Calculated properties

Crystal; Symmetry; System; expt.; Functional; Remark; Result
BeHg3Zn2Te6; Cm; -; -; HSE06; -; "computed widest band gap in the vicinity of the Fermi level 1.036 eV; computed gap between the highest occupied and lowest unoccupied levels 1.036 eV"
InAlSb2; R3m; Zn atom occupying an Al lattice site (ZnAl) (site 2 of 2), 1 in 8; -; HSE06; -; "computed widest band gap in the vicinity of the Fermi level 0.992 eV; computed gap between the highest occupied and lowest unoccupied levels 0.000 eV"
Y5ScN6; C2/m; -; -; BLYP; -; "computed widest band gap in the vicinity of the Fermi level 0.236 eV; computed gap between the highest occupied and lowest unoccupied levels 0.236 eV"
Cd3ZnSe4; P-43m; In atom occupying a Zn lattice site (InZn), 1 in 4; -; HSE06; -; "computed widest band gap in the vicinity of the Fermi level 1.404 eV; computed gap between the highest occupied and lowest unoccupied levels 0.000 eV"
NaYP2O7; P21; Sb substituting for P (site 1 of 2), 1 in 8; -; vdW-DF-cx; -; "computed widest band gap in the vicinity of the Fermi level 3.830 eV; computed gap between the highest occupied and lowest unoccupied levels 3.830 eV"
In3Ga2AlN6; P2; -; -; PBEsol; doubtful: it relaxed to a cell whose proportions differ from the given one's by over 8%; "computed widest band gap in the vicinity of the Fermi level 0.731 eV; computed gap between the highest occupied and lowest unoccupied levels 0.731 eV"
CdHg2ZnTe4; No. 111; substitutional boron on the zinc site, 1 in 4; -; r²SCAN; -; "computed widest band gap in the vicinity of the Fermi level 0.263 eV; computed gap between the highest occupied and lowest unoccupied levels 0.000 eV"
In3AlAs3Sb; Pmm2; -; -; HSE06; -; "computed widest band gap in the vicinity of the Fermi level 0.694 eV; computed gap between the highest occupied and lowest unoccupied levels 0.694 eV"
MgCd2Se3; Imm2; neutral Cd-site vacancy (VCd), 30-atom cell; -; r²SCAN; doubtful: the moment doesn't fit the electron count, so bands are partly filled on this k-mesh; "computed widest band gap in the vicinity of the Fermi level 1.646 eV; computed gap between the highest occupied and lowest unoccupied levels 0.000 eV"
rhombohedral perovskite potassium niobate; -; Mg atom occupying a Nb lattice site (MgNb), 14.3% Mg; -; HSE06; -; "computed widest band gap in the vicinity of the Fermi level 3.069 eV; computed gap between the highest occupied and lowest unoccupied levels 0.366 eV; total magnetic moment per cell 3 Bohr magnetons; largest local spin magnetic moment μ_spin 0.371 Bohr magnetons"
NaSr3Be3B3O9F4; R3m; -; -; r2SCAN+D4; -; "computed widest band gap in the vicinity of the Fermi level 5.607 eV; computed gap between the highest occupied and lowest unoccupied levels 5.607 eV"
In3Ga5As8; Fmm2; neutral In vacancy (site 1 of 2), 32-atom cell; -; HSE06; -; "computed widest band gap in the vicinity of the Fermi level 0.554 eV; computed gap between the highest occupied and lowest unoccupied levels 0.000 eV"
InGa5Sb6; P3m1; -; -; PBE0; -; "computed widest band gap in the vicinity of the Fermi level 1.045 eV; computed gap between the highest occupied and lowest unoccupied levels 1.045 eV"
h-yttrium indium oxide; -; S atom occupying an O lattice site (SO) (site 3 of 4), 1 in 18; undoped YInO3 (P63cm): band gap 3.8 eV (powder, diffuse reflectance edge); HSE06; -; "computed widest band gap in the vicinity of the Fermi level 3.119 eV; computed gap between the highest occupied and lowest unoccupied levels 3.119 eV"
silver selenate (Ag2SeO4); Fddd; Li atom occupying an Ag lattice site (LiAg), 1 in 8; -; CAM-B3LYP; -; "computed widest band gap in the vicinity of the Fermi level 5.411 eV; computed gap between the highest occupied and lowest unoccupied levels 5.411 eV"
BaScAuS3; Cmcm; neutral S-site vacancy (VS) (3-fold site), 36-atom cell; -; PBE0; -; "computed widest band gap in the vicinity of the Fermi level 2.910 eV; computed gap between the highest occupied and lowest unoccupied levels 2.910 eV"
RbBe4As3; P4/mmm; neutral Rb vacancy, 32-atom cell; -; HSE06; -; "computed widest band gap in the vicinity of the Fermi level 1.055 eV; computed gap between the highest occupied and lowest unoccupied levels 0.000 eV"
Cu6TaVTe8; P-4m2; -; -; AK13; -; "computed widest band gap in the vicinity of the Fermi level 0.965 eV; computed gap between the highest occupied and lowest unoccupied levels 0.965 eV"
cadmium diarsenide (CdAs2); I4122; -; band gap 1.0 eV (tetragonal); SCAN; -; "computed widest band gap in the vicinity of the Fermi level 0.485 eV; computed gap between the highest occupied and lowest unoccupied levels 0.485 eV"
Hf2TiSiC4; P3m1; -; -; HSE06; -; "computed widest band gap in the vicinity of the Fermi level 1.605 eV; computed gap between the highest occupied and lowest unoccupied levels 1.605 eV"
K2H6PbO6; R-3; Se substituting for O, 1 in 24; -; PBE0; -; "computed widest band gap in the vicinity of the Fermi level 3.255 eV; computed gap between the highest occupied and lowest unoccupied levels 3.255 eV"
La4SSe5; Immm; -; -; HSE06; -; "computed widest band gap in the vicinity of the Fermi level 1.377 eV; computed gap between the highest occupied and lowest unoccupied levels 1.377 eV"
LiBeAs; P63mc; neutral As-site vacancy (VAs), 72-atom cell; -; N12-SX; -; "computed widest band gap in the vicinity of the Fermi level 1.155 eV; total magnetic moment per cell 1 Bohr magnetons; largest local spin magnetic moment μ_spin 0.142 Bohr magnetons"
La3SbO3; C2/m; -; -; HSE06; -; "computed widest band gap in the vicinity of the Fermi level 1.318 eV; computed gap between the highest occupied and lowest unoccupied levels 1.318 eV"
inverse spinel cobalt orthotitanate; Imma; Ta atom occupying a Ti lattice site (TaTi), 1 in 4; -; HSE12s; "not the ground state; doubtful"; "computed widest band gap in the vicinity of the Fermi level 1.490 eV; computed gap between the highest occupied and lowest unoccupied levels 0.935 eV; total magnetic moment per cell 23 Bohr magnetons; largest local spin magnetic moment μ_spin 2.751 Bohr magnetons"
CaGa4O7; C2/c; H atom occupying an O lattice site (HO) (site 3 of 4), 1 in 14; -; HSE06; -; "computed widest band gap in the vicinity of the Fermi level 4.180 eV; computed gap between the highest occupied and lowest unoccupied levels 0.000 eV"
Ga2Al3N5; Imm2; -; Ga2Al3N5 (alloy, P63mc): band gap 5.0 eV (film, 10 K, band-edge photoluminescence peak); DD-RSH-CAM; -; "computed widest band gap in the vicinity of the Fermi level 5.107 eV; computed gap between the highest occupied and lowest unoccupied levels 5.107 eV"
HgZnS2; Pmc21; Cd substituting for Hg, 25% Cd; -; LDA; -; "computed widest band gap in the vicinity of the Fermi level 0.518 eV; computed gap between the highest occupied and lowest unoccupied levels 0.518 eV"
In3GaAl2P6; Pm; neutral P-site vacancy (VP) (site 2 of 6), 24-atom cell; -; r²SCAN; doubtful; computed widest band gap in the vicinity of the Fermi level 0.682 eV
SrAg2S2; I41/amd; -; -; rVV10; -; "computed widest band gap in the vicinity of the Fermi level 2.049 eV; computed gap between the highest occupied and lowest unoccupied levels 2.049 eV"
alpha-lithium nitridovanadate; -; -; -; HSE06; -; "computed widest band gap in the vicinity of the Fermi level 3.470 eV; computed gap between the highest occupied and lowest unoccupied levels 3.470 eV"
CsK2CoO2; I4/mmm; -; -; mBEEF; -; "computed widest band gap in the vicinity of the Fermi level 1.334 eV; computed gap between the highest occupied and lowest unoccupied levels 1.334 eV"